Computed values

| formula | space group | system | observed | method | volume [Å³/atom] |
|---|---|---|---|---|---|
| CdZn5S4Se2 | P3m1, #156 | - | - | r2SCAN | 21.5 |
| GaAlP2 | C2/m, #12 | - | - | PET-OMAD-S (machine-learned potential) | 20.5 |
| Hf6Ag5Au | Cmm2, #35 | - | - | PBEsol | 18.8 |
| MgGa2SeS2Te | P1, #1 | - | - | r2SCAN | 25.6 |
| Pb4SeS2Te | C2/m, #12 | - | - | LDA | 26.9 |
| La5Lu3O12 | Pm, #6 | - | - | MACE-MPA-0+D3(BJ) (machine-learned potential) | 14.2 |
| AgAuAl2O4 | P-6m2 | at 2.5 GPa | - | PBEsol | 10.9 |
| SiP | R-3m, #166 | - | SiP (Cmc21): volume = 20.64 Å³/atom (293 K, diffraction) | r2SCAN+D3(BJ) | 20.2 |
| In2GaAl2Sb5 | R3m, #160 | P = 1 GPa | - | LDA | 29.8 |
| Gd2YAg2Al | I4mm, #107 | - | - | HSE06 | 24.5 |
| Sr4PN3 | Cm, #8 | - | - | r2SCAN+SOC | 24.9 |
| RuPtAl2 | P4/mmm | - | - | HSE06 | 13.5 |